Computed values

| crystal | space group | system | expt. | theory | result |
|---|---|---|---|---|---|
| Nb5In | P4/mmm | - | - | DFT-r2SCAN | lattice parameter along the a axis 3.415 Å; c 9.566 Å; mass density 8.625 g/cm3; nearest-neighbor distance averaged over all atoms 2.857 Å |
| LiNbTeO6 | R3, #146 | - | - | DFT-r2SCAN | lattice parameter along the a axis 5.119 Å; c 13.46 Å; mass density 5.277 g/cm3; nearest-neighbor distance averaged over all atoms 1.917 Å |
| GaAl2BN4 | I-4, #82 | - | - | DFT-r2SCAN | lattice parameter along the a axis 4.230 Å; c 8.385 Å; mass density 4.217 g/cm3; nearest-neighbor distance averaged over all atoms 1.730 Å; shortest N–X distance (X in the first shell) 1.627 Å; longest N bond length in the first coordination shell 1.627 Å |
| Y2PdAg | P4/mmm, #123 | - | - | DFT-r2SCAN | lattice parameter along the a axis 3.547 Å; c 7.191 Å; mass density 7.198 g/cm3; nearest-neighbor distance averaged over all atoms 3.059 Å; shortest Ag–X distance (X in the first shell) 3.142 Å; longest Ag bond length in the first coordination shell 3.596 Å |
| IrSnSe4 | C2/m | -0.8% biaxial strain in the (100) plane | - | r2SCAN+D3(BJ) | lattice parameter along the a axis 11.57 Å; unit-cell parameter b 3.684 Å; c 6.593 Å; mass density 7.579 g/cm3; nearest-neighbor distance averaged over all atoms 2.514 Å; shortest Sn–X distance (X in the first shell) 2.683 Å |
| ordered HgSe0.8Te0.2 | R3m, #160 | - | - | DFT-r2SCAN | lattice parameter along the a axis 4.428 Å; c 54.25 Å; mass density 7.822 g/cm3; nearest-neighbor distance averaged over all atoms 2.689 Å; shortest Se–X distance (X in the first shell) 2.655 Å; longest Se bond length in the first coordination shell 2.699 Å |
| AuTlBr4 | C2/m, #12 | - | - | r2SCAN+rVV10 | lattice parameter along the a axis 7.726 Å; unit-cell parameter b 12.86 Å; c 4.157 Å; mass density 6.158 g/cm3; nearest-neighbor distance averaged over all atoms 2.606 Å; avg. NN distance (Br) 2.451 Å |
| Cd3PClI2 | Pm | - | - | DFT-PBEsol | lattice parameter along the a axis 7.043 Å; unit-cell parameter b 4.361 Å; c 7.718 Å; mass density 4.617 g/cm3; nearest-neighbor distance averaged over all atoms 2.599 Å; β (conventional cell) 93.96 ° |
| orthorhombic tridymite (silicon(IV) oxide) | C2221, #20 | - | a = 5.034, b = 8.755, c = 8.212 Å (diffraction, on the paper's own axes), density 2.26 g/cm³ (α-tridymite, natural mineral) | DFT-HSE06 | lattice parameter along the a axis 5.029 Å; unit-cell parameter b 8.853 Å; c 8.353 Å; mass density 2.146 g/cm3; nearest-neighbor distance averaged over all atoms 1.605 Å; shortest Si–X distance (X in the first shell) 1.602 Å |
| Rb2Li2CaZnSe4 | C222 | - | - | DFT-r2SCAN | lattice parameter along the a axis 6.218 Å; unit-cell parameter b 14.27 Å; c 6.248 Å; mass density 3.632 g/cm3; nearest-neighbor distance averaged over all atoms 2.774 Å; shortest Se–X distance (X in the first shell) 2.497 Å |
| RuIn3 | P42/mnm, #136 | +1.6% [110] uniaxial strain | unstrained RuIn3 (P42/mnm): a = 6.995, c = 7.236 Å (powder X-ray diffraction) | DFT-r2SCAN | lattice parameter along the a axis 7.073 Å; c 7.239 Å; mass density 8.172 g/cm3; nearest-neighbor distance averaged over all atoms 2.678 Å; shortest In–X distance (X in the first shell) 2.654 Å; longest In bond length in the first coordination shell 2.787 Å |
| scrutinyite (plumbic oxide) | - | -0.5% [100] uniaxial strain | PbO2 (Pbcn): a = 4.947, b = 5.951, c = 5.497 Å (diffraction, on the paper's own axes); unstrained PbO2 (α, columbite, Pbcn): density 9.8 g/cm³ (X-ray density) | DFT-r2SCAN | lattice parameter along the a axis 5.020 Å; unit-cell parameter b 5.965 Å; c 5.490 Å; mass density 9.664 g/cm3; nearest-neighbor distance averaged over all atoms 2.136 Å; shortest O–X distance (X in the first shell) 2.136 Å |
| LuCuSSe | P3m1, #156 | - | - | DFT-r2SCAN | lattice parameter along the a axis 3.964 Å; c 6.179 Å; mass density 6.903 g/cm3; nearest-neighbor distance averaged over all atoms 2.406 Å |
| ZrAgGa2 | P4/mmm, #123 | P = 4.5 GPa | - | DFT-r2SCAN | lattice parameter along the a axis 4.158 Å; c 3.906 Å; mass density 8.326 g/cm3; nearest-neighbor distance averaged over all atoms 2.852 Å; shortest Ag–X distance (X in the first shell) 2.852 Å; longest Ag bond length in the first coordination shell 2.940 Å |
| SbTe2 | C2/m, #12 | - | - | r2SCAN+D3(BJ) | lattice parameter along the a axis 18.01 Å; unit-cell parameter b 4.331 Å; c 13.19 Å; mass density 6.128 g/cm3; nearest-neighbor distance averaged over all atoms 2.800 Å; β (conventional cell) 127.4 ° |
| HgGeS | P3m1, #156 | ε_biax = +2.4% in the (0001) plane | - | r2SCAN+rVV10 | lattice parameter along the a axis 3.521 Å; c 7.124 Å; mass density 6.629 g/cm3; nearest-neighbor distance averaged over all atoms 2.772 Å; shortest Ge–X distance (X in the first shell) 2.428 Å; longest Ge bond length in the first coordination shell 2.428 Å |
| Sc2TiIn3 | P4/mmm | - | - | DFT-r2SCAN | lattice parameter along the a axis 3.118 Å; mass density 6.287 g/cm3; nearest-neighbor distance averaged over all atoms 3.074 Å; average distance from Ti to its 12 nearest neighbors 3.059 Å |
| NiAl (nickel monoaluminide) | P6/mmm, #191 | - | NiAl (Pm-3m): density 5.86 g/cm³ | DFT-r2SCAN | lattice parameter along the a axis 4.893 Å; c 3.978 Å; mass density 5.174 g/cm3; nearest-neighbor distance averaged over all atoms 2.441 Å |
| Ta3Nb2CN4 | P3m1, #156 | - | - | DFT-r2SCAN | lattice parameter along the a axis 2.963 Å; c 14.37 Å; mass density 12.11 g/cm3; nearest-neighbor distance averaged over all atoms 2.219 Å |
| ordered W0.75Mo0.25C | Pmm2, #25 | - | - | DFT-r2SCAN | lattice parameter along the a axis 2.912 Å; unit-cell parameter b 5.663 Å; c 5.043 Å; mass density 13.89 g/cm3; nearest-neighbor distance averaged over all atoms 2.195 Å |
| CsKRb2Li4Te4 | I4mm | -0.75% biaxial strain in the (001) plane | - | DFT-r2SCAN | lattice parameter along the a axis 6.957 Å; c 16.16 Å; mass density 3.741 g/cm3; nearest-neighbor distance averaged over all atoms 3.131 Å; shortest Cs–X distance (X in the first shell) 3.746 Å; longest Cs bond length in the first coordination shell 3.790 Å |
| ordered Hf0.5Zr0.5SeTe | P-3m1, #164 | - | - | r2SCAN+rVV10 | lattice parameter along the a axis 3.847 Å; c 13.09 Å; mass density 6.760 g/cm3; nearest-neighbor distance averaged over all atoms 2.787 Å |
| Ca2HfZrSbP3 | Pm | +0.5% biaxial strain in the (001) plane | - | DFT-r2SCAN | lattice parameter along the a axis 6.864 Å; unit-cell parameter b 3.936 Å; c 7.162 Å; mass density 5.110 g/cm3; nearest-neighbor distance averaged over all atoms 2.738 Å; shortest Hf–X distance (X in the first shell) 2.623 Å |
| NiCu2 | P-62m, #189 | - | - | DFT-r2SCAN | lattice parameter along the a axis 6.875 Å; c 2.452 Å; mass density 9.219 g/cm3; nearest-neighbor distance averaged over all atoms 2.416 Å |
| ordered Ge0.75Si0.25 | P-4m2, #115 | +3% [001] uniaxial strain | - | DFT-r2SCAN | lattice parameter along the a axis 3.938 Å; c 5.771 Å; mass density 4.565 g/cm3; nearest-neighbor distance averaged over all atoms 2.431 Å; shortest Si–X distance (X in the first shell) 2.422 Å; longest Si bond length in the first coordination shell 2.422 Å |
| AgCuIn2Se4 | I-42m, #121 | - | - | DFT-r2SCAN | lattice parameter along the a axis 5.948 Å; c 11.85 Å; mass density 5.679 g/cm3; nearest-neighbor distance averaged over all atoms 2.494 Å; average distance from In to its 4 nearest neighbors 2.625 Å |
| ordered In2STe1.5Se0.5 | P1, #1 | - | - | DFT-HSE06 | lattice parameter along the a axis 7.261 Å; unit-cell parameter b 7.393 Å; c 7.468 Å; mass density 4.929 g/cm3; nearest-neighbor distance averaged over all atoms 2.554 Å; shortest Te–X distance (X in the first shell) 2.802 Å |
| InGa2AsSb2 | P3m1, #156 | - | - | DFT-r2SCAN | lattice parameter along the a axis 4.333 Å; c 10.67 Å; mass density 5.482 g/cm3; nearest-neighbor distance averaged over all atoms 2.628 Å; shortest As–X distance (X in the first shell) 2.599 Å; longest As bond length in the first coordination shell 2.639 Å |
| YMn2Al2C | P4/mmm, #123 | - | - | DFT-PBEsol | lattice parameter along the a axis 3.874 Å; c 5.525 Å; mass density 5.303 g/cm3; nearest-neighbor distance averaged over all atoms 2.241 Å; average distance from Mn to its 2 nearest neighbors 1.937 Å |
| Zr2AgZn | P4/mmm, #123 | - | - | DFT-r2SCAN | lattice parameter along the a axis 3.112 Å; c 7.877 Å; mass density 7.742 g/cm3; nearest-neighbor distance averaged over all atoms 2.919 Å |
| kesterite Ag2ZnSnTe4 | - | - | - | DFT-r2SCAN | lattice parameter along the a axis 6.429 Å; c 12.46 Å; mass density 5.869 g/cm3; nearest-neighbor distance averaged over all atoms 2.704 Å; shortest Te–X distance (X in the first shell) 2.652 Å; longest Te bond length in the first coordination shell 2.798 Å |
| K2Li2TiTe4 | C222, #21 | - | - | DFT-r2SCAN | lattice parameter along the a axis 6.505 Å; unit-cell parameter b 14.27 Å; c 6.482 Å; mass density 3.590 g/cm3; nearest-neighbor distance averaged over all atoms 2.895 Å |